| crystal | symmetry | case | experiment | method | remark | result |
|---|---|---|---|---|---|---|
| beta-cristobalite silicon dioxide | I-42d | under biaxial strain of +2.4% in the (100) plane | unstrained SiO2 (P42/mnm): optical gap = 8.75 eV (single crystal, 290 K, optical absorption threshold) | SCAN+rVV10 | - | calculated minimum direct band gap 6.190 eV |
| orthorhombic PbFBr | Cmcm | initial structure: P21/m | - | r2SCAN+rVV10 | - | calculated minimum direct band gap 3.331 eV |
| triclinic Ge2Te3 | P1 | lattice parameters set to Sn2Te3 values | - | DFT-HSE06 | - | calculated minimum direct band gap 1.023 eV |
| tetragonal Cs2ScCl5 | P4/mmm | - | - | DFT-HSE06 | - | calculated minimum direct band gap 5.195 eV; VRH shear modulus G 6.19 GPa; polycrystalline Young's modulus (Hill) 15.61 GPa; second-order elastic constant C11 17.72 GPa; second-order elastic constant C12 1.79 GPa; second-order elastic constant C13 5.94 GPa |
| monoclinic MoSeTe | Cm | (100)-plane biaxial strain: -1.5%, cell clamped out of plane | - | rev-vdW-DF2 | - | calculated minimum direct band gap 0.848 eV |
| trigonal ordered CdSe0.375Te0.625 | P3m1 | - | - | revPBE0 | - | calculated minimum direct band gap 1.839 eV |
| rhombohedral Cd2Zn3S3Se2 | R3m | uniaxial strain ε = +2.4% along [0001] | - | DFT-r2SCAN | - | calculated minimum direct band gap 1.604 eV |
| monoclinic C6H4ClNO | P21 | at 0.5 gigapascals | - | HSE06+D3(BJ) | - | calculated minimum direct band gap 2.635 eV |
| monoclinic SbB3N4 | Cm | lattice parameters set to AlB3N4 values | - | GFN1-xTB (tight binding) | doubtful: it relaxed to a cell whose proportions differ from the given one's by over 8% | calculated minimum direct band gap 1.391 eV |
| triclinic Li2Ba7Pb2P12O40 | P-1 | - | - | DFT (LDA) | - | calculated minimum direct band gap 4.629 eV |
| orthorhombic GeAsSe | Pnna | under biaxial strain of +0.75% in the (001) plane | - | rev-vdW-DF2 | - | calculated minimum direct band gap 1.134 eV |
| orthorhombic Ta2Se5 | Pmmn | - | - | HSE06+D3 | - | calculated minimum direct band gap 1.555 eV; direction-averaged hole mass mh (harmonic mean) 0.787 m_e |
| tetragonal LuScCu2O2Se2 | P4mm | uniaxially strained by -4.5% along [110], zero transverse strain | - | mBJ | - | calculated minimum direct band gap 2.353 eV |
| triclinic C18H10Cl2O2S2 | P-1 | at 8 gigapascals | C18H10Cl2O2S2 (P-1) at ambient pressure: optical gap = 2.08 eV (295 K, optical spectroscopy) | HSE06+D3 | - | calculated minimum direct band gap 1.748 eV |
| triclinic C10H12N2O8S2 | P-1 | under biaxial strain of -2% in the (001) plane | - | GLLB-SC | - | calculated minimum direct band gap 6.045 eV |
| tetragonal Ba2SrHf3O9 | P4/mmm | at 1.5 gigapascals | - | DFT-PBEsol | - | calculated minimum direct band gap 3.915 eV |
| trigonal CdZn2Te3 | P3m1 | - | - | DFT-HSE06 | - | calculated minimum direct band gap 1.676 eV |
| monoclinic Hg3Bi2S2Cl8 | C2/m | - | band gap = 3.26 eV (optical measurement) | rev-vdW-DF2 | - | calculated minimum direct band gap 2.900 eV |
| trigonal Zn8S5Se2Te | P3m1 | - | - | PBE0 | - | calculated minimum direct band gap 1.859 eV; median photon energy of the optical transitions 7.462 eV |
| tetragonal PbTaNO2 | P4mm | lattice parameters set to CaTaNO2 values | - | HISS+SOC | - | calculated minimum direct band gap 2.483 eV; direction-averaged hole mass mh (harmonic mean) 0.295 m_e |
| rhombohedral SrGeCl6 | R-3m | - | - | SOGGA | doubtful: it relaxed to a cell whose proportions differ from the given one's by over 8% | calculated minimum direct band gap 1.888 eV |
| triclinic NaSO4 | P-1 | - | - | DFT-HSE06 | - | calculated minimum direct band gap 6.707 eV; median photon energy of the optical transitions 14.49 eV |
| monoclinic C2H2Cl4 | P21/c | at 0.5 gigapascals | - | GW (G0W0 from r2SCAN) | - | calculated minimum direct band gap 8.441 eV |
| Cu2CdGeTe4 | Ama2 | on the lattice of Cu2CdSiTe4 | - | DFT-HSE06 | - | calculated minimum direct band gap 0.477 eV |
| orthorhombic BeZnSeTe | Pmm2 | (010)-plane biaxial strain: -3%, cell clamped out of plane | - | DFT-PBEsol | - | calculated minimum direct band gap 1.180 eV |
| pyrite-type SiN2 | - | under biaxial strain of +2.4% in the (001) plane | - | DD-PBE0 | - | calculated minimum direct band gap 7.230 eV |
| LaCuF4 | P4/mmm | - | - | DD-r2SCANH | - | calculated minimum direct band gap 4.946 eV |
| Ga2O3 | Pnma | +0.75% uniaxial strain along [100] | unstrained Ga2O3 (β, C2/m): smallest direct gap = 4.9 eV (ARPES) | EV93 | - | calculated minimum direct band gap 2.088 eV |
| monoclinic C13H10N4S5 | C2 | at 2 gigapascals | - | Hartree-Fock | - | calculated minimum direct band gap 5.539 eV |
| Li2AgAsI6 | R-3 | - | - | B3PW91 | - | calculated minimum direct band gap 3.192 eV |
| BaPb2Te3 | P-3m1 | -0.5% biaxial strain in the (0001) plane | - | GW (G0W0 from HSE06) | - | calculated minimum direct band gap 1.993 eV; median photon energy of the optical transitions 3.601 eV |
| orthorhombic GaSc2N3 | Amm2 | - | - | DFT-PBEsol | - | calculated minimum direct band gap 1.146 eV |